Simulation summary

Calculations on Fe2Al in I4/mcm with DFT-r2SCAN yield a formation energy of 0.1 eV/atom.
Calculations on Sr₂TiNbO₆ in No. 87 with DFT-HSE06 (remark: doubtful: it includes the strain energy of another functional's geometry) yield a formation energy of -3.1 eV/atom.
With BLYP, we obtain for PdNi2Al in P4/mmm a formation energy of -0.5 eV/atom.
With PET-OMAD-S (machine-learned potential), we obtain for Ag5Sn in P-62m a G_VRH of 20.22 GPa, a polycrystalline Young's modulus (Hill) of 56.92 GPa, a C11 of 126.7 GPa, a C12 of 100.9 GPa, a C13 of 78.95 GPa and a C33 of 152.1 GPa.
With B3LYP+SOC, we obtain for HgZnSeTe in No. 160 a calculated minimum direct energy gap of 0.423 eV.
Calculations on GaAl₃BP₅ in No. 160 (biaxially strained by -1% in the (0001) plane) with DFT-PBEsol (remark: without LO-TO splitting) yield a highest optical phonon frequency at Γ of 718 cm-1.
With PET-OMat-S (machine-learned potential), we obtain for SnSe₃ in No. 123 a lowest q = 0 optical phonon frequency ν_opt (minus sign if imaginary) of 47.68 cm-1.
With DFT (LDA), we obtain for Ta8CoSi3 in P422 a formation energy of -0.5 eV/atom.
Calculations on Ag₂HgGeS₃Te in No. 8 with DFT-HSE06 yield an atomic volume of 25 Å³ per atom.
Calculations on Cd₄SeTe₃ in No. 6 with PET-OMAD-S (machine-learned potential) (remark: without LO-TO splitting) yield a highest optical phonon frequency at Γ of 175 cm-1.
With HISS, we obtain for TiP4 in C2/m (on the lattice of VP4) a mean density of states in a window of roughly ±0.2 eV centred on EF of 0.332 states/eV per atom.
Calculations on SnCd3Se2Te2 in R3m with rVV10 yield a formation energy of -0.4 eV/atom.
Calculations on YInAl₂N₄ in No. 82 (biaxially strained by +3% in the (001) plane) with DFT-HSE06 yield an atomic volume of 13 Å³ per atom.
Calculations on BaSrCa2Cu in P4/mmm with DFT-PBEsol yield a mean density of states in a window of roughly ±0.2 eV centred on EF of 1.013 states/eV per atom, a G_VRH of 10.68 GPa, a polycrystalline Young's modulus (Hill) of 27.12 GPa, a C11 of 34.62 GPa, a C12 of 13.76 GPa and a C13 of 10.50 GPa.
Calculations on Sc4Ga3Si5 in Cm with DFT-PBEsol yield a mean density of states in a window of roughly ±0.4 eV centred on EF of 0.473 states/eV per atom, a G_VRH of 58.72 GPa, a polycrystalline Young's modulus (Hill) of 144.9 GPa, a maximum phonon frequency at Γ (simulation cell) of 350.1 cm-1, a Poisson's ratio νH in the Hill approximation of 0.234 and a longitudinal wave velocity of the polycrystalline aggregate of 6.211 km/s.
With DFT-r2SCAN, we obtain for NbAs in No. 109 a C44 of 91.70 GPa, a Poisson's ratio νH in the Hill approximation of 0.265, a longitudinal wave velocity of the polycrystalline aggregate of 6.150 km/s, a transverse wave speed cT in a polycrystalline solid of 3.479 km/s and an elastic-constant Debye temperature TD of 443.1 K. In experiments on it, the Debye temperature is 450 K (Weyl semimetal phase, single crystal, calorimetric, thermal relaxation calorimetry).
Calculations on SrCu2O2 in I41/amd (-1% uniaxial strain along [001]) with optB86b-vdW yield a calculated VBM–CBM gap of 1.9 eV. In the lab, unstrained SrCu2O2 (I41/amd) shows a band gap of 3.34 eV (polycrystal, spectroscopic ellipsometry).
With DFT (LDA), we obtain for Ti₂Bi in No. 139 an atomic volume of 19 Å³ per atom.
With DFT-HSE06, we obtain for FrLiHgS2 in I-4m2 (+2.25% shear strain between [110] and [001]) a calculated minimum direct energy gap of 2.061 eV.
With DFT-HSE06, we obtain for In₃Al₃Sb₂As₄ in No. 156 (biaxially strained by -1% in the (112̄0) plane) a calculated minimum direct energy gap of 0.895 eV, a strain energy per atom of 2.144 meV/atom and a ⟨σ∥⟩ (tension positive) of -1.246 GPa.
With rev-vdW-DF2, we obtain for In₂Si₂S₃O₃ in No. 1 (-2% [001] uniaxial strain) a calculated VBM–CBM gap of 1.6 eV.
With BLYP, we obtain for Mg₆IrRh₂Cu₃ in No. 12 a mean density of states in a window of roughly ±0.4 eV centred on EF of 0.353 states/eV per atom.
With DFT-HSE06, we obtain for Ba₂BO₃Cl in No. 164 a calculated VBM–CBM gap of 4.9 eV.
Calculations on InHSe in No. 2 with DFT (LDA) (remark: doubtful: it relaxed to a cell whose proportions differ from the given one's by over 8%) yield a calculated VBM–CBM gap of 1.1 eV.
Calculations on InAl3Sb2As2 in R3m with PET-OMAD-S (machine-learned potential) (remark: without LO-TO splitting) yield a highest optical phonon frequency at Γ of 353 cm-1.
With r2SCAN+SOC, we obtain for Sc₃Hf₂AlRh₆ in No. 71 (biaxially strained by -1.2% in the (010) plane) an atomic volume of 16 Å³ per atom.
With DFT (LDA), we obtain for AlBN2 in P-4m2 (+1.5% biaxial strain in the (110) plane) an atomic volume of 8 Å³ per atom.
With DFT-PBEsol, we obtain for La₂PtAl₃ in No. 166 a ρ0λ within the basal plane of 17.84 10⁻¹⁶ Ω m², a product of resistivity and electron mean free path along the c direction of 13.64 10⁻¹⁶ Ω m², a Poisson's ratio νH in the Hill approximation of 0.293, a longitudinal wave velocity of the polycrystalline aggregate of 4.463 km/s, a transverse wave speed cT in a polycrystalline solid of 2.414 km/s and an elastic-constant Debye temperature TD of 292.7 K.
With mBJ, we obtain for Sr₃V₂O₈ in No. 166 (biaxially strained by -3.6% in the (0001) plane) a calculated minimum direct energy gap of 4.523 eV. In the lab, unstrained Sr3V2O8 (rhombohedral, R-3m) shows an optical gap of 3.85 eV (fundamental absorption boundary, optical absorption).
With DSH, we obtain for Cd₂MnI₅Cl in No. 8 (-1.5% [100] uniaxial strain) a largest atomic spin magnetic moment of 4.686 Bohr magnetons.
Calculations on PbCdS2 in R-3m with r2SCAN+rVV10+SOC yield an atomic volume of 23 Å³ per atom.
Calculations on BaMg2S3 in Immm with DFT-r2SCAN yield a calculated VBM–CBM gap of 2.4 eV.